Calculated properties

| Formula | Space group | Method | Remark | Result | experiment |
|---|---|---|---|---|---|
| γ'-MoBi2O6 | - | PBE+U | - | lattice constant a 17.519 Å; lattice constant b 22.876 Å; lattice constant c 5.668 Å; cell angle β 90.55 degrees | - |
| CdI2-type GeI2 | P-3m1 | revPBE+D3 | - | formation energy -0.3 eV per atom | formation enthalpy = -88.002 kJ/mol, or -0.30403 eV/atom (298 K) |
| CdK3B5O10 | P21/c | revPBE | it relaxed far from the starting structure | volume 16 Å³ per atom | volume = 13.75 Å³/atom (296 K, diffraction) |
| anatase (TiO2) | - | r2SCAN0 | - | lattice constant a 3.750 Å; lattice constant c 9.529 Å | a = 3.79, c = 9.51 Å (anatase) |
| CdSiP2 | I-42d | r2SCAN | - | bulk modulus 83 GPa | bulk modulus = 97 GPa (chalcopyrite) |
| GaHfNi2 | Fm-3m | RPBE | - | formation energy -0.5 eV per atom | - |
| B2 AlIr | Pm-3m | LDA | - | volume 13 Å³ per atom | - |
| rhombohedral AlLaO3 | - | PBE+D3 | - | lattice constant a 5.373 Å; lattice constant c 13.100 Å | a = 3.78 Å (perovskite) |